Ho5Co2Bi [I4/mcm] was studied in DFT (PBE), where its cell volume per atom equals 24.7 Å³/atom.

Measurements on Bi2Se2Te (R-3m) find a volume of 29.43 Å³/atom (diffraction). skippenite (Bi2Se2Te) [R-3m] was studied in PET-MAD-S 1.6+D3(BJ) (machine-learned potential), where its cell volume per atom equals 30.7 Å³/atom.

Co1 Ni1 Sb6 [No. 12] was studied in DFT (PBEsol), where its density of states N(E) averaged over approximately EF ± 0.4 eV equals 0.410 states/eV per atom.

Within DFT (PBEsol), Pd1 Se1 [No. 84] is found to have a density of states N(E) averaged over approximately EF ± 0.4 eV of 0.220 states/eV per atom.

Cd3 Hg1 S1 Te3 [No. 160] was studied in hybrid DFT (HSE06), where its calculated band gap Eg equals 1.20 eV.

As2 O7 Pb2 [No. 227] was studied in SevenNet-0 (machine-learned potential), where its formation energy equals -1.05 eV/atom.

Mg7 Ti1 [No. 187] (biaxially strained by +1.5% in the (0001) plane, cell otherwise fixed) was studied in AM05, where its density of states N(E) averaged over approximately EF ± 0.2 eV equals 0.678 states/eV per atom, its spin polarization near EF equals 8.00 % and its maximum local spin moment equals 1.217 Bohr magnetons.

Within MACE-MPA-0 (machine-learned potential), Bi2 Ga1 In1 O6 [No. 146] is found to have a formation energy of -1.51 eV/atom.

Within DFT (PBE), an ultrathin sheet of Ga1 In1 S2 (+2% equibiaxial in-plane strain) is found to have an average electron effective mass of 0.21 m0.

Within DFT (PBE), Cu4In3Sn [Pmm2] (+2% uniaxial strain along [100]) is found to have a cell volume per atom of 18.5 Å³/atom.

Within HSE03, an ultrathin sheet of Cd1 O2 Pb1 is found to have a calculated lowest direct band-gap energy E_dir of 3.731 eV.

Within DFT (PBE), Mg1 O6 Zn5 [No. 146] (under an applied pressure of 2 GPa) is found to have a volumetric strain of -1.502 %.